Calculated properties

Within DFT-PBEsol, hexagonal lutetia is found to have a c44 of 88.51 GPa, a VRH Poisson's ratio of 0.365, a longitudinal sound velocity vl (polycrystalline) of 4.638 km/s, a S-wave velocity of the polycrystalline material of 2.136 km/s and a Debye temperature (elastic) of 308.7 K. Experimentally, Lu2O3 (Ia-3) has a Poisson's ratio of 0.287 (293 K). Experimentally, Lu2O3 (Mn2O3 type, Ia-3) has a longitudinal speed of sound of 5.073 km/s (polycrystal, 293 K, 96% dense, resonance), a transverse speed of sound of 2.772 km/s (polycrystal, 293 K, 96% dense, resonance) and a Debye temperature of 376.1 K (polycrystal, 293 K, from elastic constants, 96% dense).
Within DFT-PBEsol, Li2NbF6 (C2/m) is found to have a volume of 10.7 Å³/atom. As measured, Li2NbF6 (P-31m) has a volume of 10.95 Å³/atom (diffraction).
AgCuIn2Bi2 (F222) was studied in DFT-HSE06, where its calculated band gap equals 0.00 eV.
Hf2PdGe2 (P4/mbm) was studied in DFT-r2SCAN, where its lattice parameter a equals 6.592 angstrom and its c-axis lattice parameter equals 4.001 angstrom.
The (100) surface plane of BaPt2AsSb (P2_1/m) (thickness t = 9.4 Å) was studied in DFT-r2SCAN, where its calculated band gap equals 0.00 eV.
Within WC, the (010) surface plane of Cs2SiH2F4 (C2/m) (thickness t = 11.8 Å) is found to have a calculated band gap of 3.92 eV.
Within DFT-HSE06, GeSi2 (P2_1/m) is found to have a shortest distance between non-H atoms of 2.353 angstrom.
CaPb3Ge2O8 (C2) was studied in PBEsol0, where its maximum zone-centre phonon frequency ω_max of the modelled cell equals 794.5 cm-1.
Ir8Rh2Co (C2/m) was studied in r2SCAN+rVV10, where its D(E) averaged from about 0.4 eV below to about 0.4 eV above EF equals 0.992 states/eV per atom, its DOS spin polarization near EF equals 1.71 % and its maximum local spin moment equals 1.935 Bohr magnetons.
Within DFT-HSE06, Ga incorporated on the Pd sublattice (Ga(Pd)) in CsPdCl3 (Ibam) (on 1 of 8 sublattice sites) is found to have a calculated largest energy gap near the Fermi level of 1.425 eV, a total magnetic moment per cell of 1 Bohr magnetons and a maximum local spin moment of 0.592 Bohr magnetons.
Within HISS, Hf4NbCN4 (R3m) is found to have a D(E) averaged from about 0.4 eV below to about 0.4 eV above EF of 0.276 states/eV per atom.
Mn substituting for Fe (site 1 of 3) in Fe3Co5 (P4mm) (1 in 12) was studied in DFT-r2SCAN, where its lattice parameter a equals 2.820 angstrom, its c-axis lattice parameter equals 11.39 angstrom, its average distance from the dopant site to its 8 nearest neighbors equals 2.475 angstrom and its relative variation of the volume per atom equals 0.346 %.